Simulation summary

Al5P3As2 in Imm2
functional: HSE06
computed bandgap energy: 2.13 eV

monoclinic AlMo5 in P2/m, No. 10
functional: r2SCAN
computed bandgap energy: 0.00 eV

tetragonal KIF in I4/mmm, No. 139
functional: DD-RSH-CAM
computed bandgap energy: 3.94 eV

monoclinic ScGaGe2O7 in C2, No. 5
functional: HSE06
computed bandgap energy: 5.37 eV

orthorhombic cesium lead bromide in Cmcm, No. 63
functional: HSE06
computed bandgap energy: 3.61 eV

trigonal ZnPbTe2 in P3m1, No. 156
functional: r²SCAN+rVV10
computed bandgap energy: 0.52 eV

tetragonal hafnium nitride iodide in P4/nmm, No. 129, on the lattice of ThNI
functional: HSE06+D3(BJ)
computed bandgap energy: 1.97 eV

monoclinic Y2SrF8 in C2/m, No. 12, -0.5% uniaxial strain along [001]
functional: HSE06
computed bandgap energy: 9.41 eV

tetragonal Zn2RuLa3 in P4/mmm, No. 123, -2.4% biaxial strain in the (001) plane, other dimensions held
functional: HISS
computed bandgap energy: 0.00 eV

rhombohedral ordered Sn0.25Si0.75 in R3m, No. 160
functional: SCAN+rVV10
computed bandgap energy: 0.15 eV

wurtzite boron phosphide, -0.8% uniaxial strain along [0001]
functional: HSE06
computed bandgap energy: 1.79 eV
experiment: unstrained BP (F-43m): band gap 2.0 eV (300 K)

CsCl-type CaPd in Pm-3m
functional: LDA
computed bandgap energy: 0.00 eV

rhombohedral Mn3CrMo2 in R-3m, No. 166, +1% biaxial strain in the (0001) plane
functional: HSE06
computed bandgap energy: 0.00 eV

trigonal SnSrSeO6 in P312, No. 149
functional: PBE0-1/3
computed bandgap energy: 6.12 eV

tetragonal tungsten trioxide in P4/nmm, No. 129, +1.5% shear strain between [001] and [110]
functional: GW (G₀W₀@PBE)
computed bandgap energy: 1.58 eV
experiment: WO3 (P21/c): band gap 2.8 eV (n-type)

tetragonal TaK2SCl5 in I4mm, No. 107, on the lattice of Rb2TaSCl5
functional: DD-RSH-CAM
computed bandgap energy: 5.02 eV

Ti3SiN2 in P63/mmc, on the lattice of Ti3GeN2
functional: optB88-vdW
computed bandgap energy: 0.00 eV

WNbC2 in Amm2
functional: r2SCAN
computed bandgap energy: 0.00 eV

rhombohedral Sc6TeO12 in R-3, No. 148
functional: HSE03
computed bandgap energy: 5.15 eV

SrAgPd2Ga in I-4m2
functional: HSE06
computed bandgap energy: 0.00 eV

tetragonal Sn2NiCu5 in I4/mmm, No. 139
functional: HSE06
computed bandgap energy: 0.00 eV

orthorhombic AlZnLa in Imma, No. 74
functional: LDA
computed bandgap energy: 0.00 eV

orthorhombic tridymite (SiO2) in C2221
functional: r²SCAN+D3(BJ)
computed bandgap energy: 6.40 eV
experiment: SiO2 (quartz, P3121): band gap 9.0 eV (approximate)

monoclinic yttrium diselenide in C2/m, No. 12
functional: WC
computed bandgap energy: 1.41 eV

orthorhombic lead(IV) sulfide in Pnnm, No. 58
functional: r²SCAN50
computed bandgap energy: 3.31 eV

trigonal Ti4Si2CN in P-3m1, No. 164
functional: HISS
computed bandgap energy: 0.00 eV

monoclinic Ru2NbTi in C2/m, No. 12
functional: GAM
computed bandgap energy: 0.00 eV

tetragonal Al2NiPtCu2 in P4mm, No. 99
functional: r²SCAN+SOC
computed bandgap energy: 0.00 eV

In3AlN4 in Pm
functional: HSE06
computed bandgap energy: 1.46 eV

cubic ordered Ba0.25Sr0.75Mg in Im-3m, No. 229
functional: r2SCAN
computed bandgap energy: 0.00 eV

tetragonal Y3LaO4Br2I2 in I4mm, No. 107
functional: DD-r²SCANH
computed bandgap energy: 5.42 eV

CsRbTe in P4/nmm, -1.5% biaxial strain in the (001) plane
functional: PBEsol+D3(BJ)-ATM
computed bandgap energy: 1.98 eV